Simulation summary

Q: What does GFN1-xTB (tight binding) give for 2H-GaP (under 2 GPa)?
A: The cell volume per atom is 21.9 A^3/atom.
Experimentally, GaP (F-43m) at ambient pressure has a volume of 20.24 Å³/atom (diffraction).

Task: estimate the PET-OMAD-S (machine-learned potential) result for Li3La3Pd2PtSi3 (space group Imm2, No. 44).
Answer: cell volume per atom 19.2 A^3/atom

Q: What does r2SCAN meta-GGA give for WSb2 (space group I4/mcm, No. 140)?
A: The cell volume per atom is 21.0 A^3/atom.

Q: What does MACE-MPA-0 (machine-learned potential) give for ordered HgSn0.5Ge0.5P2 (space group I-4, No. 82)?
A: The cell volume per atom is 24.4 A^3/atom.

Task: estimate the DFT (PBEsol) result for Cs2CuIrCl6 (space group Fm-3m, No. 225).
Answer: cell volume per atom 23.4 A^3/atom

Task: estimate the DFT (PBEsol) result for HfFe4Al8 (space group I4/mmm, No. 139) (under 10 GPa).
Answer: cell volume per atom 12.9 A^3/atom

Task: estimate the DFT (PBEsol) result for Zr3TaAl2C2 (space group P-3m1, No. 164).
Answer: cell volume per atom 16.2 A^3/atom

Q: What does DFT (PBEsol) give for La2NiSb (space group Pnma, No. 62) (uniaxial strain ε = -2% along [001])?
A: The cell volume per atom is 26.3 A^3/atom.